Ta2AuAl (space group P4/mmm, #123), (110) face, 8.1 Å thick film by r2SCAN meta-GGA -> D(E) averaged from about 0.2 eV below to about 0.2 eV above E_F 0.481 states/eV per atom
Hf2TiNbSi8 (space group Pm, #6), Zr_Hf center (site 1 of 2), site fraction 1/4 by HSEsol -> D(E) averaged from about 0.4 eV below to about 0.4 eV above E_F 0.271 states/eV per atom
MgZr2Ti (space group P4/mmm, #123), (110) face, 4.3 Å thick film by HSE06 hybrid DFT (remark: doubtful) -> D(E) averaged from about 0.2 eV below to about 0.2 eV above E_F 0.835 states/eV per atom
Ti3InO (space group Cmcm, #63), neutral Va_Ti center (15-fold site), 30-atom simulation cell by vdW-DF2 -> D(E) averaged from about 0.4 eV below to about 0.4 eV above E_F 0.715 states/eV per atom
D019 Ti3Sn (space group P63/mmc, #194), Ir_Sn center, site fraction 1/6 by vdW-DF3-opt2 (remark: doubtful: it includes the strain energy of another functional's geometry) -> substitution energy 0.0 eV
Ni7Zn (space group Fm-3m, #225), Pt_Ni center (next to 12 Ni), site fraction 1/28 by WC (remark: doubtful) -> total magnetic moment per cell 12.85 μ_B
PtTe (space group R-3m, #166) by r2SCAN meta-GGA -> D(E) averaged from about 0.4 eV below to about 0.4 eV above E_F 0.441 states/eV per atom
PbRu2O6 (space group P-31m, #162), (11-20) face, 10.5 Å thick film by r2SCAN+rVV10 -> ionisation energy 5.5 eV
fergusonite YNbO4 (space group C2/c) by r2SCAN meta-GGA -> lattice parameter a 7.075 Å, b-axis length 10.98 Å, lattice constant c 5.090 Å [experiment: a = 7.645, b = 10.999, c = 5.317 Å (structure refinement by Weitzel & Schröcke, on the paper's own axes)]
SnSi4C (space group Cm, #8), neutral Va_Sn center (next to 4 Si), 36-atom supercell, referenced to the pure elements by MS2 (remark: doubtful: it includes the strain energy of another functional's geometry) -> formation energy E_f 1.2 eV
RuPt2 (space group I4/mmm), neutral Ru vacancy, 27-atom cell, Ru-rich by r2SCAN meta-GGA -> formation energy E_f 0.6 eV
fluorite PaO2 by r2SCAN+D4 -> ΔH_f -3.9 eV atom⁻¹
Ge2Si (space group P31m), Mn substituting for Si, 1 in 12 by MS2 -> largest local spin magnetic moment μ_spin 3.475 μ_B
Cs2NaFeH6 (space group P-3m1), (11-20) surface, 6.2 Å film by DFT (PBEsol) -> calculated band gap 0.0 eV
Y4ScCu5 (space group P4/mmm, #123), (110) face, 7.2 Å thick film by HSE12 -> calculated band gap 0.0 eV
PtNiF2 (space group R-3m, #166), (11-20) face, 8.4 Å thick film by optB86b-vdW (remark: doubtful: a missing or small moment may come from starting with too little spin, or none) -> net magnetization 0.5 μB per atom
WCoNi2 (space group I-4m2) by HSE06 hybrid DFT -> D(E) averaged from about 0.4 eV below to about 0.4 eV above E_F 0.432 states/eV per atom
Ta2NbV2N5 (space group P3m1, #156), neutral Va_N center (site 4 of 5), 40-atom supercell, referenced to the pure elements by r2SCAN meta-GGA (remark: doubtful) -> formation energy E_f 4.5 eV
LaRhNiGa2 (space group P4/nmm) by BEEF-vdW -> D(E) averaged from about 0.2 eV below to about 0.2 eV above E_F 0.591 states/eV per atom
Hf5Zr2N7 (space group I4/mmm, #139), C_N center (site 2 of 4), 14.3% C-doped by HSE06 hybrid DFT -> D(E) averaged from about 0.4 eV below to about 0.4 eV above E_F 0.242 states/eV per atom
CuNiO2 (space group C2/m) by HSE12s (remark: doubtful) -> largest local spin magnetic moment μ_spin 1.737 μ_B
CuFe4NiO8 (space group C2/m, #12), Mn_Fe center (4-fold site), 12.5% Mn-doped by DFT (PBEsol) (remark: doubtful: the moment doesn't fit the electron count, so bands are partly filled on this k-mesh) -> D(E) averaged from about 0.4 eV below to about 0.4 eV above E_F 0.675 states/eV per atom, spin polarisation near the Fermi level -39.58 %, total magnetic moment per cell 17.6 μ_B, largest local spin magnetic moment μ_spin 3.282 μ_B
Hf4TiCN4 (space group I4/m), neutral N vacancy, 30-atom cell, from the pure elements by DFT (PBEsol) -> formation energy E_f 3.4 eV
Y4Ag2InGa (space group R-3m), (11-20) surface, 10.2 Å film by DFT (PBEsol) -> work function φ 3.6 eV
CdZn3S2Te2 (space group P3m1), (11-20) surface, 6.2 Å film by r2SCAN+SOC -> calculated band gap 2.1 eV
B2 PdAl, Ga_Pd center, site fraction 1/16 by HSE06 hybrid DFT -> D(E) averaged from about 0.4 eV below to about 0.4 eV above E_F 0.250 states/eV per atom
ZrNb2WN4 (space group P3m1, #156), (11-20) face, 5.9 Å thick film by DFT (PBEsol) -> work function φ 3.9 eV
La3IrIn3Sn2 (space group P31m, #157), neutral Va_La center, 27-atom supercell, referenced to the pure elements by PET-OMat-S (machine-learned potential) -> formation energy E_f 2.8 eV
Ti2AlSn (space group P4/mmm, #123), neutral Al_i center, 32-atom simulation cell by HSE12s -> D(E) averaged from about 0.4 eV below to about 0.4 eV above E_F 0.489 states/eV per atom
TiNiGe (space group P4/nmm, #129), Ta_Ti center, site fraction 1/8 by OFR2 -> D(E) averaged from about 0.4 eV below to about 0.4 eV above E_F 0.575 states/eV per atom
Ir2Ni8Zn (space group C2/m) by HSE06 hybrid DFT -> D(E) averaged from about 0.4 eV below to about 0.4 eV above E_F 0.760 states/eV per atom
Ni2SnAs (space group Pmmn, #59), (001) face, 6.5 Å thick film by HSE06 hybrid DFT -> calculated band gap 0.0 eV